* As1 B2 N1 (space group P-4m2), under biaxial strain of -0.5% in the (110) plane: MACE-MPA-0+D3(BJ) (machine-learned potential) (remark: doubtful: it relaxed to a cell whose proportions differ from the given one's by over 8%; without LO-TO splitting) top zone-centre optical mode 789 cm-1
* Mg3Zn4O7 (space group Imm2): rigid-ion Morse (force field) (remark: without LO-TO splitting) top zone-centre optical mode 696 cm-1
* α-CsPbI₃, external pressure of 4 GPa: GGA-PBE (remark: without LO-TO splitting) top zone-centre optical mode 128 cm-1
* rutile SnO₂ (space group P4₂/mnm), under biaxial strain of +2.4% in the (110) plane: SevenNet-l3i5 (machine-learned potential) (remark: without LO-TO splitting) top zone-centre optical mode 692 cm-1 [measured: unstrained SnO2 (rutile (cassiterite), P42/mnm): highest zone-centre phonon 773 cm⁻¹ (Raman)]
* Co1 Hf2 Ni3 Si4 (space group C222): SevenNet-l3i5 (machine-learned potential) (remark: without LO-TO splitting) top zone-centre optical mode 496 cm-1
* Al2 C1 S1 (space group R3m), +1% [11-20] uniaxial strain: PET-OMAD-S (machine-learned potential) (remark: without LO-TO splitting) top zone-centre optical mode 725 cm-1
* FeAl (space group Pm-3m): GGA-PBE (remark: without LO-TO splitting) top zone-centre optical mode 346 cm-1
* Li2PdBr4 (space group P4/mmm): PET-OMAD-S (machine-learned potential) (remark: without LO-TO splitting) top zone-centre optical mode 278 cm-1